Zr3TlS in Pm-3m
functional: DFT-r2SCAN
mean interband contribution to Im ε between 800 and 2500 nm: 29.1
average C_abs/V of a small sphere in water (λ = 700–1350 nm): 5.8 μm² per μm³
average C_abs/V of a small sphere in water (λ = 400–700 nm): 13.6 μm² per μm³

α-SnS
functional: r²SCAN+rVV10
volume per atom: 24.6 Å3/atom
experiment: volume 24.31 Å³/atom (diffraction)